Simulation summary

LAK gives Sc<sub>4</sub>GeTe<sub>3</sub> in Pm-3m (remark: doubtful) an electronic DOS in a window of about ±0.2 eV centered on the Fermi energy of 0.484 states/eV per atom.
HSE06+D3 predicts that C<sub>8</sub>H<sub>10</sub> in P2<sub>1</sub>/c (under 1 GPa) has a CBM effective mass of 1.84 m₀.
mTASK predicts that NiC<sub>2</sub>N<sub>2</sub>SeS in Cm (uud spin arrangement) has a net spin moment of 0.10 μB per atom.
DFT-r2SCAN predicts that Tl<sub>3</sub>CdBi in P2<sub>1</sub>/m (remark: doubtful) has an electronic DOS in a window of about ±0.2 eV centered on the Fermi energy of 0.362 states/eV per atom.
SevenNet-0 (machine-learned potential) gives LiSb<sub>3</sub>O<sub>8</sub> in C2/m a compression modulus of 30 GPa.
optB88-vdW gives ScGa<sub>2</sub>YN<sub>4</sub> in Pmm2 (remark: doubtful: it includes the strain energy of another functional's geometry) an E<sub>f</sub> of -1.22 eV atom⁻¹.
r2SCAN+D3(BJ) predicts that alpha-Bi<sub>2</sub>SeO<sub>5</sub> (+3% isotropic strain within the (010) plane) has a cell parameter a of 11.70 Å, a b-axis length of 15.94 Å, a lattice parameter c of 5.644 Å, a crystal density of 7.281 g cm⁻³, a mean NN distance of 1.927 Å and a shortest Se nearest-neighbour distance of 1.701 Å. Measurements on Bi2SeO5 (Aem2) find a = 11.425, b = 16.244, c = 5.487 Å (293 K, diffraction, on the paper's own axes).
r2SCAN+rVV10 predicts that C<sub>10</sub>H<sub>4</sub>F<sub>2</sub>O<sub>2</sub>S in Pnma (under 3 GPa) has a computed minimum vertical band gap of 3.609 eV.